Calculated properties

Ba2SrNAs (P4/mmm)
functional: DFT-LDA
theoretical VBM–CBM gap: 0.00 eV

TlPbTeCl (R3m)
functional: HSE06 hybrid DFT
theoretical E_g^dir: 1.394 eV

FrRb3I4 (Cmmm)
functional: DFT (PBEsol)
polycrystalline transverse sound velocity: 1.109 km s⁻¹
Debye temperature Θ_D from the average sound velocity: 99.35 K

PtRh2 (P-3m1), on the lattice of PtPd2
functional: DFT (PBEsol)
300 K lattice-scattering resistivity in the basal plane: 7.936 μΩ-cm
e-ph resistivity at 300 K (I ∥ c): 9.754 μΩ-cm
λ: 0.471
electron mean free path at 300 K: 5.094 nm

Co2RuSi2 (I4/mmm), biaxially strained by -1% in the (001) plane
functional: mBEEF
atomic volume: 11.7 Å³/atom

Y2ScInN4 (P4/mmm), biaxially strained by -1.5% in the (001) plane
functional: DFT (PBEsol)
atomic volume: 12.9 Å³/atom

MgSnSe2 (P-3m1), keeping the MgGeSe2 lattice
functional: DFT (PBEsol)
average nearest-neighbor distance: 2.725 Å
mean distance d_avg of the 6 nearest atoms from the Sn site: 2.907 Å

rock salt barium oxide (Fm-3m), under an applied pressure of 1 GPa
functional: HSE06 hybrid DFT
theoretical VBM–CBM gap: 3.23 eV
measured: BaO (Fm-3m) at ambient pressure: band gap = 3.8 eV

CsScCdBr6 (P312), keeping the CsScCdCl6 lattice
functional: r2SCAN meta-GGA
remark: without LO-TO splitting
maximum zone-center phonon frequency (no LO-TO splitting): 281 cm-1

SrNiSO6 (P312)
functional: DFT-LDA
remark: doubtful
mean electronic dielectric constant ε_∞: 6.312
mean long-wavelength refractive index: 2.512

PbSi7C8 (F-43m)
functional: r2SCAN meta-GGA
harmonic mean of the directional hole effective masses: 0.771 m0

α-titanium, (10-10) biaxial strain, ε_∥ = +2.4%, ε_⊥ = 0
functional: vdW-DF
average DOS within approximately ±0.2 eV of the Fermi level: 1.268 states/eV per atom
average Fermi velocity: 2.504 10⁵ m/s
strain energy per atom: 15.27 meV per atom
mean biaxial stress (tension positive): 5.421 GPa

B19 WIr (Pmma), biaxially strained by +1.5% in the (100) plane
functional: SCAN
atomic volume: 14.8 Å³/atom
measured: unstrained WIr (Pmma): volume = 14.78 Å³/atom (diffraction)

Be2ZnCdTe4 (Pc)
functional: TASK
remark: doubtful
average electron effective mass: 0.62 m0

Li2CdSiSe4 (I-42m)
functional: DFT (PBEsol)
average electron effective mass: 0.19 m0

Pt3Cd (Pm-3m)
functional: vdW-DF2
formation enthalpy: -0.22 eV/atom